DFT results

1. chalcopyrite MgSiP2, ε_biax = -1.5% in the (001) plane: DFT (PBE) volume 21.0 Å³/atom [experiment: unstrained MgSiP2 (I-42d): volume = 20.65 Å³/atom (diffraction)]
2. orthorhombic AuNiAl4 [No. 66]: PET-OMat-S (machine-learned potential) volume 15.8 Å³/atom
3. monoclinic ordered Sn0.375Ge0.625 [No. 8]: GFN1-xTB (tight binding) volume 27.2 Å³/atom
4. 6H-GeC [No. 186], initial space group P63mc, form 1: GFN1-xTB (tight binding) volume 12.4 Å³/atom
5. tetrataenite (NiFe), uniaxially strained by +0.8% along [001]: SevenNet-0 (machine-learned potential) volume 11.3 Å³/atom [experiment: unstrained NiFe (P4/mmm): volume = 11.49 Å³/atom (diffraction)]
6. orthorhombic TaWAs2 [No. 25], ε_biax = -3.6% in the (100) plane: DFT (PBEsol) volume 15.9 Å³/atom
7. MoPt [P4/mmm]: DFT (PBE) volume 15.5 Å³/atom
8. tetragonal Cu2PbPAs [No. 99]: PET-OMAD-S (machine-learned potential) volume 20.3 Å³/atom
9. tetragonal InAuO [No. 123]: SevenNet-l3i5 (machine-learned potential) volume 17.0 Å³/atom
10. orthorhombic ZnSiH6 [No. 74]: DFT (PBE) volume 11.9 Å³/atom
11. quartz-type GaPO4: CHGNet 0.3.0 (machine-learned potential) volume 13.9 Å³/atom [experiment: volume = 12.74 Å³/atom (293 K, diffraction)]
12. LaScO3 [P3m1], at 4.5 GPa: DFT (r2SCAN) volume 13.4 Å³/atom [experiment: LaScO3 (Pnma) at ambient pressure: volume = 13.31 Å³/atom (diffraction)]
13. rhombohedral KLaTe2 [No. 166], uniaxially strained by -3% along [1-100]: MACE-MPA-0 (machine-learned potential) volume 39.6 Å³/atom [experiment: unstrained KLaTe2 (R-3m): volume = 38.36 Å³/atom (diffraction)]
14. hexagonal SrGa2 [No. 191]: PET-OMAD-S (machine-learned potential) volume 25.0 Å³/atom
15. trigonal ordered Mg2Ge0.5Si0.5O4 [No. 156], ε_biax = +1.5% in the (0001) plane: DFT (PBE) volume 11.3 Å³/atom
16. orthorhombic NiAl2 [No. 71]: DFT-LDA volume 12.8 Å³/atom
17. tetragonal GeBiSbS4 [No. 119], P = 8 GPa: DFT-LDA volume 20.6 Å³/atom
18. TiSi [Cmmm], +0.5% biaxial strain in the (010) plane: DFT (PBEsol) volume 14.2 Å³/atom
19. trigonal PbZn3S4 [No. 156]: DFT (PBEsol) volume 22.1 Å³/atom
20. cubic BaZnFeH6 [No. 216]: DFT (PBEsol) volume 10.1 Å³/atom
21. TaVS5 [I4mm], at 3 GPa: DFT-LDA volume 28.1 Å³/atom
22. monoclinic Ir2PtPdSi4 [No. 6]: LAK volume 14.9 Å³/atom
23. trigonal VMoP2 [No. 156]: DFT (PBE) volume 14.0 Å³/atom
24. CaF2-type PtAl2: DFT (PBEsol) volume 17.3 Å³/atom [experiment: volume = 17.20 Å³/atom (diffraction)]
25. orthorhombic VNiCu [No. 44]: PET-OMat-S (machine-learned potential) volume 11.8 Å³/atom
26. monoclinic ordered Sn0.25Ge0.25Si0.5O2 [No. 5], ε_biax = +1.5% in the (001) plane: PET-MAD-S 1.6 (machine-learned potential) volume 15.6 Å³/atom
27. monoclinic LiCoF4 [No. 14], uniaxially strained by +2% along [010]: DFT (PBE) volume 11.2 Å³/atom [experiment: unstrained LiCoF4 (P21/c): volume = 10.61 Å³/atom (diffraction)]
28. CaRh2O4 [Fd-3m]: DFT (PBE) volume 12.9 Å³/atom [experiment: CaRh2O4 (Pnma): volume = 10.48 Å³/atom (diffraction)]
29. trigonal ordered In0.375Ga0.625Se0.75S0.25 [No. 156], ε_biax = -1% in the (0001) plane: rev-vdW-DF2 volume 25.6 Å³/atom
30. tetragonal LuTaN2F2 [No. 115]: SevenNet-0 (machine-learned potential) volume 11.8 Å³/atom
31. SnGeN2 [Ima2]: PET-OMat-S (machine-learned potential) volume 14.4 Å³/atom
32. PbSnHf2O6 [P4/mmm], at 3 GPa: DFT (PBE) volume 13.8 Å³/atom